Calculated properties

Cu3SSe2 (Cmcm)
functional: GGA-PBEsol
density of states within about 0.4 eV of the Fermi level: 0.355 states/eV per atom

GaBP2 (P-4m2), on the lattice of AlBP2
functional: r2SCAN+rVV10
calculated smallest direct gap: 1.019 eV

zirconium tin sulfide ZrSn3S8, sheet, -2.4% biaxial strain in its plane
functional: rSCAN
ionization potential: 6.86 eV

tin(II) oxide, sheet
functional: GGA-PBEsol
remark: doubtful
mean electron mass: 0.41 electron masses

niobium tungsten vanadium oxide NbWV2O8 (P2/m, #10), +2% uniaxial strain along [100], other dimensions held
functional: GGA-PBE
density of states within about 0.4 eV of the Fermi level: 0.490 states/eV per atom
spin polarisation near the Fermi level: 70.04 %
largest spin moment on one atom: 1.664 μB
energy relative to the unstrained cell: 3.580 meV/atom
uniaxial stress, positive in tension: 5.719 GPa

indium yttrium aluminum nitride InY3Al2N6 (P3m1, #156)
functional: PET-OMAD-S (machine-learned potential)
volume: 15.0 Å³ per atom

hafnium cobalt palladium germanide Hf3CoPd2Ge3 (Amm2, #38), +2.25% shear strain between [010] and [100]
functional: GGA-PBE
calculated band gap: 0.00 eV

tantalum(III) nitride (P-62m, #189)
functional: DFT-LDA
elastic constant C33: 740.1 GPa
elastic constant C44: 214.1 GPa

lanthanum manganese aluminum oxide La2MnAlO6 (P4/mmm, #123)
functional: SCAN
net moment: 0.40 μB per atom

titanium(IV) oxide (anatase), -1.2% biaxial strain in the (001) plane
functional: GGA-PBE
mean electron mass: 0.61 electron masses
lab value: unstrained TiO2 (anatase, I41/amd): electron mass 1 m_e (single crystal)

D88 pentamolybdenum trisilicide, -1% uniaxial strain along [0001]
functional: MACE-MPA-0 (machine-learned potential)
volume: 14.4 Å³ per atom
lab value: unstrained Mo5Si3 (I4/mcm): volume 14.17 Å³/atom (diffraction)

niobium(IV) sulfide, sheet, -1.5% biaxial strain in its plane
functional: r²SCAN
density of states within about 0.2 eV of the Fermi level: 0.550 states/eV per atom